First-principles data

clausthalite (PbSe), (110) facet, film 4.4 angstroms in thickness
functional: rVV10
ionization energy: 4.89 eV

Cs2PdI6 in No. 225, Ir-on-Pd substitution, on 1 of 4 sublattice sites
functional: DFT-PBE
remark: doubtful
total spin moment per cell: 0.000 μB
largest atomic spin magnetic moment: 0.000 μB

Si, (111) facet, hydrogen-terminated film, 6.3 Å thick
functional: DFT-PBEsol
ionization energy: 4.88 eV

GaSe in P-6m2, sheet, 2 layers
functional: PBE+D3(BJ)
ionization energy: 5.43 eV
expt.: GaSe (P-6m2): ionisation energy 5.4 eV (ultraviolet photoemission in ultrahigh vacuum)

InGaAl2P4 in No. 6, Sn-on-In substitution, on 1 of 4 sublattice sites
functional: DFT-PBE
a-axis length: 6.896 Å
unit-cell parameter b: 3.962 Å
lattice parameter c: 6.883 Å
average distance from the dopant site to its 4 nearest neighbors: 2.558 Å
change in average atomic volume: 0.403 %

Rb2KB2Ta3O12 in Amm2
functional: SevenNet-l3i5+D3(BJ) (machine-learned potential)
ΔHf: -2.67 eV/atom

MgSnCS in R3m, (11-20) surface, 3.8 Å film
functional: DFT-r2SCAN
remark: doubtful: it includes the strain energy of another functional's geometry
surface formation energy: 0.56 J m⁻²

monoclinic GeP
functional: r²SCAN+D3(BJ)
average electron effective mass: 0.41 m0

TaB in No. 225
functional: PET-OMat-S (machine-learned potential)
ΔHf: -0.68 eV/atom

D03 Fe3Ga in No. 225, (110) facet, film 4.0 angstroms in thickness
functional: DFT-PBEsol
average nearest-neighbor distance: 2.403 Å
geometric slab thickness excluding atomic radii: 2.732 Å
minimum atomic pair distance r_min: 2.367 Å

NiAs-type PtSn in P63/mmc, Au substituting for Pt, 1 in 16
functional: DFT-PBE
substitution energy E_sub: 0.80 eV

RuIr in No. 123, (110) facet, film 7.7 angstroms in thickness
functional: DFT-PBEsol
work function φ: 5.51 eV

PbSnTe2 in No. 166, (11-20) facet, film 9.2 angstroms in thickness
functional: DFT-PBE
ionization energy: 4.63 eV

Si2CGe in No. 156
functional: DFT-r2SCAN
mean density of states in a window of roughly ±0.4 eV centred on EF: 0.193 states/eV per atom

CdTe, (110) thin film, t ≈ 14 Å, outermost Te atoms replaced with S
functional: RPBE
E_vac − E_CBM: 4.23 eV

InAlSeTe in No. 6
functional: PBE+D3(BJ)
ΔHf: -0.41 eV/atom

CoNiSi4 in C2/m, neutral Si vacancy (next to 1 Co and 3 Ni), 36-atom cell
functional: DFT-PBE
mean density of states in a window of roughly ±0.4 eV centred on EF: 0.297 states/eV per atom

InGaAl2S6 in No. 146
functional: DFT-PBEsol
speed of sound (longitudinal, polycrystalline): 6.213 km s⁻¹
transverse sound velocity vt of the polycrystalline aggregate: 3.296 km s⁻¹
Debye temperature ΘD from the average sound velocity: 415.5 K

beta-Si3N4 in No. 176, (0001) facet, film 5.8 angstroms in thickness
functional: r²SCAN+D4
surface formation energy: 3.11 J m⁻²
expt.: Si3N4 (phase not stated): mean surface energy 1.8 J/m² (powder, clean, not oxidised)

zinc blende CdSe in No. 216, (110) facet, film 12.9 angstroms in thickness
functional: PBEsol+D3(BJ)
remark: doubtful: it includes the strain energy of another functional's geometry
surface formation energy: 0.56 J m⁻²

TiMoCo2Si2 in No. 31
functional: revPBE
mean density of states in a window of roughly ±0.4 eV centred on EF: 0.665 states/eV per atom

HfSn3O8 in No. 47, neutral O-site vacancy (site 2 of 4), calculated in a cell of 24 atoms
functional: HSEsol
theoretical maximum gap around the Fermi energy: 1.613 eV
theoretical energy gap between occupied and unoccupied states: 1.613 eV

PtPdSi2 in No. 11, Ge-on-Si substitution (site 1 of 2), at a (010) biaxial strain of -3% (ordered structure's axes), site fraction 1/16
functional: DFT-PBE
remark: doubtful: it includes the strain energy of another functional's geometry
substitution energy E_sub: 0.45 eV

Sc2InGaO6 in No. 146
functional: DFT-PBEsol
average electron effective mass: 0.43 m0

NiZnInBi in No. 156, (11-20) facet, film 4.3 angstroms in thickness
functional: DFT-PBEsol
average nearest-neighbor distance: 2.510 Å
geometric slab thickness excluding atomic radii: 2.994 Å
minimum atomic pair distance r_min: 2.478 Å

Pb3CdS4 in No. 166
functional: PET-OMat-S (machine-learned potential)
ΔHf: -0.53 eV/atom

Na4SeSO8 in F222
functional: DFT (LDA)
ΔHf: -1.86 eV/atom

6H-PbI2 in P3m1, Te substituting for I (site 3 of 6), 1 in 24
functional: DFT-r2SCAN
total spin moment per cell: 1 μB
largest atomic spin magnetic moment: 0.284 μB

Hf5ZrN6O3 in No. 8
functional: DFT-PBEsol
density ρ: 10.57 g/cm3
average nearest-neighbor distance: 2.102 Å
a-axis length: 13.48 Å
unit-cell parameter b: 3.249 Å
lattice parameter c: 8.128 Å
cell angle beta (conventional cell): 99.87 °

Hf3ZrO8 in No. 25
functional: HSE06@PBE
theoretical maximum gap around the Fermi energy: 6.409 eV
theoretical energy gap between occupied and unoccupied states: 6.409 eV

Hf3Zr2N5 in No. 166, neutral N-site vacancy (site 1 of 3), 30-atom supercell, elemental reference states
functional: DFT-r2SCAN
energy of formation: 3.61 eV

SiAs2O7 in No. 176
functional: SCAN
theoretical VBM–CBM gap: 3.94 eV